Computed values

r²SCAN run on clinopyroxene CaZnGe2O6 (space group C2/c) finished: volumetric mass density = 4.82 g/cm3, energy relative to the most stable decomposition products = 10 meV/atom, atomization energy per atom = 4.99 eV atom⁻¹
r²SCAN+rVV10 run on orthorhombic barium fluoride finished: bulk modulus B_0 = 66 GPa [measured: bulk modulus 51 GPa (powder, X-ray diffraction in helium)]
r²SCAN run on tetragonal BaNi2As2 (103), no spin finished: workfunction = 3.6 eV
r²SCAN run on Fe2VSe3 (space group P2_1/m) finished: theoretical energy band gap = 0.3 eV
r²SCAN run on Sr2Au3Zn5 (space group Ibam) finished: E_f = -0.5 eV atom⁻¹
HSE06 run on KZn4As2P (space group P4/mmm) finished: theoretical direct band gap = 0.68 eV, theoretical band-gap energy (incl. SOC) = 0.60 eV
r²SCAN run on K2AuBi (space group Cmcm), neutral missing K atom, K-rich finished: formation energy = 1.6 eV
r²SCAN run on Hf4N3 (space group R3m), tellurium dissolved at low concentration finished: solution energy of Te on the Hf site = 0.65 eV, ΔH_sol(Te on Hf site) at saturation = 1.95 eV, volume change per Te atom substituting for Hf = 7.2 Å^3
r²SCAN+U run on Mg24Ni7MnO32 (space group Pm-3m) finished: bulk modulus B_0 = 176 GPa
r²SCAN+rVV10 run on GaSb (space group P4/nmm), (103) surface finished: surface energy per unit area = 0.4 J m-2
r²SCAN run on arsenic triacetate (space group R3c) finished: E_f = -0.6 eV atom⁻¹
r²SCAN run on B19 VPt finished: modulus of elasticity in shear = 120 GPa, E-modulus = 305 GPa